HSEsol run on half-Heusler HfNiSn (F-43m) finished: theoretical least direct gap = 1.47 eV
revPBE run on α-cadmium phosphide finished: formation energy = -0.09 eV per atom [measured: formation enthalpy = -27.4 kcal/mol (298 K)]
r²SCAN run on B1 barium oxide finished: formation energy = -2.69 eV per atom [measured: formation enthalpy = -553.5 kJ/mol (NaCl type, 298 K)]
LDA run on tetragonal CsInCl3 (I4/m) finished: volume = 29.0 Å³ per atom
revTPSS run on cubic BaF2 (Fm-3m) finished: theoretical band gap = 7.21 eV [measured: band gap = 10.59 eV (fluorite, low temperature)]
revPBE run on α-Bi2O2(SeO3) (remark: of the electrons alone, at long wavelengths) finished: refractive index = 2.13, birefringence = 0.227
RPBE run on B2 ZrCo (Pm-3m) finished: formation energy = -0.30 eV per atom [measured: formation enthalpy = -71.6 kJ/mol (298 K, direct synthesis calorimetry)]
revTPSS run on tetragonal terbium phosphate (I41/amd) finished: bulk modulus = 142 GPa
r2SCAN+D4 run on Nb2AlC MAX phase finished: isotropic shear modulus = 122 GPa, isotropic Young's modulus = 300 GPa, isotropic Poisson's ratio = 0.234, elastic constant C11 = 332 GPa, elastic constant C12 = 108 GPa, elastic constant C13 = 125 GPa [measured: shear modulus = 117 GPa, Young's modulus = 294 GPa (polycrystal), Poisson's ratio = 0.21]
r2SCAN+rVV10 run on antiferroelectric orthorhombic sodium niobate (Pbcm) finished: theoretical band gap = 2.91 eV [measured: band gap = 3.28 eV (approximate)]
SCAN run on Mn3O4 (I41/amd) (remark: without LO-TO splitting) finished: highest zone-center phonon frequency = 640 cm⁻¹ [measured: highest zone-centre phonon = 660 cm⁻¹ (tetragonal spinel, single crystal, 300 K, Raman scattering)]
B3LYP run on defect chalcopyrite cadmium indium telluride finished: volume = 39.1 Å³ per atom [measured: volume = 34.10 Å³/atom (diffraction)]